DFT results

[DFT (r2SCAN)] tetragonal V4MoIr5 (110) surface (No. 123), 3.9 Å slab: work function = 4.69 eV
[hybrid DFT (HSE06)] orthorhombic Sc5BiTe4 (010) surface (No. 71), 11.7 Å slab: electronic DOS in a window of about ±0.2 eV centered on the Fermi energy = 0.482 states/eV per atom
[DFT (r2SCAN)] YAg (Pm-3m): electronic DOS in a window of about ±0.4 eV centered on the Fermi energy = 0.694 states/eV per atom
[hybrid DFT (HSE06)] tetragonal Sr2PdIn2Sn4 (No. 139), substitutional barium on the strontium site (BaSr), 1 of 8 replaced: electronic DOS in a window of about ±0.4 eV centered on the Fermi energy = 0.429 states/eV per atom
[DFT (PBEsol)] trigonal In3PAs2 (10-10) surface (No. 164), 6.8 Å slab: work function = 4.59 eV
[DFT (r2SCAN)] orthorhombic Ti3Nb13 (No. 38), substitutional scandium on the titanium site (ScTi) (next to 12 Nb and 2 Ti), 1 of 6 replaced: lattice parameter a = 6.612 Å, cell parameter along the b axis = 9.360 Å, unit-cell edge length c = 9.317 Å, average distance from the impurity site to the 14 nearest atoms = 3.107 Å, volume change per atom = 0.927 %
[DFT (r2SCAN)] Sn2Ge3Si7 (Pm), C substituting for Ge (site 2 of 3), 1 in 6: lattice parameter a = 5.578 Å, cell parameter along the b axis = 3.944 Å, unit-cell edge length c = 11.84 Å, average distance from the impurity site to the 4 nearest atoms = 2.034 Å, volume change per atom = -5.323 %
[DFT (r2SCAN)] trigonal Fe2Al (0001) surface (No. 164), 10.2 Å slab: work function = 3.86 eV
[DFT (PBEsol)] monoclinic PdNiSn4 (001) surface (No. 14), 10.2 Å slab: electronic DOS in a window of about ±0.2 eV centered on the Fermi energy = 0.424 states/eV per atom
[DFT-LDA] RuIr3Co, (001) film, about 10 Å thick (on the ordered crystal's own axes), with Ni for the outermost Ir: work function = 4.85 eV
[r²SCAN+rVV10] trigonal MgYNi2Si2 (10-10) surface (No. 164), 17.4 Å slab (remark: doubtful: it includes the strain energy of another functional's geometry): surface energy σ = 2.27 J/m^2
[hybrid DFT (HSE06)] hexagonal BaNi4Ga6 (No. 187), neutral barium-on-gallium antisite (BaGa) (11-fold site), 33 atoms per supercell: electronic DOS in a window of about ±0.4 eV centered on the Fermi energy = 0.312 states/eV per atom
[HISS] Ni2PbPtO6 (R3), Al substituting for Pb, 1 in 4: total spin moment per cell = 1 μ_B, maximum spin magnetic moment on a single atom = 1.751 μ_B
[hybrid DFT (HSE06)] Ga7Te10 (R32) (remark: doubtful: it includes the strain energy of another functional's geometry): formation energy per atom = -0.43 eV atom⁻¹; vs expt.: formation enthalpy = -958 kJ/mol (relying on a tabulated enthalpy of Ga₂Te₃, at 298 K, by the electromotive force method)
[DFT (PBEsol)] orthorhombic Zn3SSeTe (No. 44): calculated smallest valence-to-conduction band gap at the same k-point = 1.047 eV
[SOGGA] orthorhombic TiCo6Al5 (010) surface (No. 65), 6.0 Å slab: electronic DOS in a window of about ±0.2 eV centered on the Fermi energy = 0.890 states/eV per atom